Simulation summary

| formula | space group | system | theory | result | measured |
|---|---|---|---|---|---|
| NpH3CPO5 | P-1 | - | r²SCAN+rVV10 shifted to the HSE06 gap | refractive index at 589 nm at 12° to the c axis 1.64; refractive index at 589 nm in a direction 14° from the b axis 1.66; refractive index at 589 nm nearly normal to the bc plane 1.75 | - |
| strontium palladium zirconium sulfide (SrPdZrS3) | P2_1/m, monoclinic | - | r2SCAN | formation energy from the elements -1.7 eV per atom | - |
| scandium hafnium zirconium nitride (Sc2Hf3ZrN6) | C2/m, monoclinic | - | r2SCAN | position of the reflectivity dip 430 nm; minimum reflectance of the dip 5 % | - |
| yttrium scandium tin boride (YSc2SnB) | P4/mmm, tetragonal | 119Sn Mössbauer spectrum | r2SCAN | Sn Mössbauer isomer shift with respect to CaSnO3 or SnO2 1.69 mm/s; tin quadrupole splitting Δ -0.51 mm/s; EFG V_zz (Sn) 6.18 ×10²¹ V/m²; Sn-site field-gradient asymmetry parameter 0.00 | - |
| La2CoGa7 intermetallic | P-4m2, tetragonal | - | r2SCAN | EFG V_zz (La) -4.63 ×10²¹ V/m²; La-site field-gradient asymmetry parameter 0.51; absolute value of the nuclear quadrupole coupling constant of lanthanum 23.1 MHz; La NQR frequency ν_NQR (highest line) 4.81 MHz; EFG V_zz (Co) -5.73 ×10²¹ V/m²; Co-site field-gradient asymmetry parameter 0.04 | - |
| ordered Sn0.25Ge0.75Te | R3m, rhombohedral | - | r²SCAN+rVV10 | shear modulus 24.1 GPa; elastic modulus (E) 58.6 GPa; Poisson ratio 0.22; mass per unit volume 6.10 g/cm³; bulk modulus 31.6 GPa; Ranganathan–Ostoja-Starzewski anisotropy index 3.0 | Sn0.25Ge0.75Te (alloy, R3m): shear modulus 16.5 GPa (resonant ultrasound spectroscopy at room temperature), Young's modulus 42.9 GPa (resonant ultrasound spectroscopy at room temperature), Poisson's ratio 0.29 (resonant ultrasound spectroscopy at room temperature), bulk modulus 34 GPa (resonant ultrasound spectroscopy at room temperature) |
| TaCoNiRh intermetallic | Pmmm, orthorhombic | - | r2SCAN | absolute value of the nuclear quadrupole coupling constant of cobalt 35.0 MHz; Co NQR frequency ν_NQR (highest line) 7.18 MHz; EFG V_zz (Ni) 1.71 ×10²¹ V/m²; Ni-site field-gradient asymmetry parameter 0.47; absolute value of the nuclear quadrupole coupling constant of nickel 6.69 MHz; Ni NQR frequency ν_NQR (highest line) 3.47 MHz | - |
| YCoBC | P4/nmm, tetragonal | - | r2SCAN | mean Bader effective charge Q_B of Y 1.87 e; mean Bader effective charge Q_B of Co 0.00 e; mean Bader effective charge Q_B of B 0.37 e; mean Bader effective charge Q_B of C -2.24 e | - |
| zirconium zinc silicide (Zr2ZnSi) | Amm2, orthorhombic | - | r2SCAN | single-crystal elastic constant C11 233 GPa; single-crystal elastic constant C12 108 GPa; single-crystal elastic constant C13 56.9 GPa; single-crystal elastic constant C22 181 GPa; single-crystal elastic constant C23 84.6 GPa; single-crystal elastic constant C33 278 GPa | - |
| TiAt2Br | Amm2 | - | r²SCAN+rVV10 | first-neighbor distance r(Ti–Br) 2.54 Å; first-neighbor distance r(Ti–At) 2.82 Å | - |
| zirconium rhodium tin antimonide (Zr10RhSnSb4) | I422, tetragonal | - | r2SCAN | EFG V_zz (Rh) 5.70 ×10²¹ V/m²; Rh-site field-gradient asymmetry parameter 0.00; EFG V_zz (Sn) 7.24 ×10²¹ V/m²; Sn-site field-gradient asymmetry parameter 0.00; EFG V_zz (Sb) 12.3 ×10²¹ V/m²; Sb-site field-gradient asymmetry parameter 0.83 | - |
| La2Ru2Zn15 intermetallic | R-3m, rhombohedral | - | r2SCAN | lanthanum 5d density of states at the Fermi energy per eV per lanthanum atom 0.50; lanthanum 4f density of states at the Fermi energy per eV per lanthanum atom 0.065; ruthenium 4d density of states at the Fermi energy per eV per ruthenium atom 0.80; zinc 3d density of states at the Fermi energy per eV per zinc atom 0.007 | - |
| europium magnesium antimonide (EuMg2Sb2) | P-3m1, trigonal | - | HSE06 | theoretical min. direct gap 1.75 eV | - |
| KTcH2Br8 | P-1, triclinic | - | r²SCAN+rVV10 shifted to the HSE06 gap | theoretical excess of the optical onset over the energy gap 0.02 eV; direct absorption edge (α = 10 μm⁻¹) 2.54 eV; optical absorption coefficient for vertical transitions at a wavelength of 589 nm 1.8 per μm; photovoltaic efficiency limit of a 0.5 μm film from direct optical transitions 28.1 % | - |
| ScPdGa2 | Pnma | - | r2SCAN | (ρλ)_max (worst transport axis) 35.9 ×10⁻¹⁶ Ω m² | - |
| iron uranium selenide (FeU2Se5) | C2/c, monoclinic | - | r2SCAN | average volume per atom 24 Å³/atom | - |